DFT-PBEsol run on KScTi2O6 in Amm2, orthorhombic finished: calculated direct band gap = 3.057 eV
DFT-HSE06 run on P-AuBr, -2.4% biaxial strain in the (001) plane finished: calculated direct band gap = 2.079 eV
rSCAN run on HfZr3O8 in Amm2, orthorhombic finished: calculated direct band gap = 4.761 eV
HSE06@PBE run on MgCdZnO3 in Cm, monoclinic, +0.5% biaxial strain in the (001) plane finished: calculated direct band gap = 2.304 eV
DFT (LDA) run on Pb3SeO6 in P21/m, monoclinic, on the lattice of Pb3SO6 finished: calculated direct band gap = 2.125 eV
DFT-HSE06 run on Ag2CO3 in C2/m, monoclinic finished: calculated direct band gap = 1.945 eV
PBE0@PBE run on Pb4S2SeTe in Pm, monoclinic, +1.5% biaxial strain in the (100) plane finished: calculated direct band gap = 1.454 eV
HSE06@PBE run on BaCa2Bi2 in P-3m1, trigonal finished: calculated direct band gap = 1.908 eV
GW (G0W0@LDA) run on rock-salt SrO in Fm-3m finished: calculated direct band gap = 5.493 eV; vs measured: smallest direct gap = 5.79 eV (NaCl structure, 2 K, at X)
DFT-HSE06 run on TaNb3N4 in Pmm2, orthorhombic finished: calculated direct band gap = 1.179 eV
PBE+D3(BJ) run on InGa2P3 in I-4m2, tetragonal, +6.75% shear strain between [100] and [001] finished: calculated direct band gap = 1.023 eV
HSE06@PBE run on Zr2S3Se in P-3m1, trigonal finished: calculated direct band gap = 2.093 eV
WC run on BaCd2Sb2 in P-3m1, trigonal, on the lattice of BaCd2As2 finished: calculated direct band gap = 0.401 eV
r²SCAN+D3(BJ) run on HgGeTe2, two-dimensional structure, +2.4% biaxial strain in its plane finished: calculated direct band gap = 0.393 eV
PBE0 run on Mg2CdZnO4 in R3m, rhombohedral, at 4.5 GPa finished: calculated direct band gap = 3.690 eV
HSE03 run on Sc3Ga2N5 in I4/mmm, tetragonal finished: calculated direct band gap = 1.371 eV
HSE06@PBE run on zinc-blende AlP finished: calculated direct band gap = 4.157 eV; vs measured: smallest direct gap = 3.62 eV (zincblende, 300 K, excitonic gap, photoluminescence)
DFT-PBE run on GeSb2O6 in P-31m finished: calculated direct band gap = 1.961 eV
DFT-PBE run on MoSeTe, two-dimensional structure, +2.4% biaxial strain in its plane finished: calculated direct band gap = 1.075 eV
DFT-PBEsol run on NbReS4, sheet, +0.8% biaxial strain in its plane finished: calculated direct band gap = 1.477 eV
WC run on cubic AlSb finished: calculated direct band gap = 1.184 eV; vs measured: smallest direct gap = 2.3 eV (300 K)
DFT-PBEsol run on K2TaNbO6 in Pm, monoclinic, +4.5% uniaxial strain along [001], other dimensions held finished: calculated direct band gap = 2.672 eV
HSE06@PBE run on spinel CdGa2O4 in Fd-3m, cubic, -1% uniaxial strain along [110] finished: calculated direct band gap = 3.068 eV; vs measured: unstrained CdGa2O4 (Fd-3m): band gap = 3.5 eV (powder, diffuse reflectance)
HSEsol run on K2NaAlAs2 in Ibam, orthorhombic finished: calculated direct band gap = 1.848 eV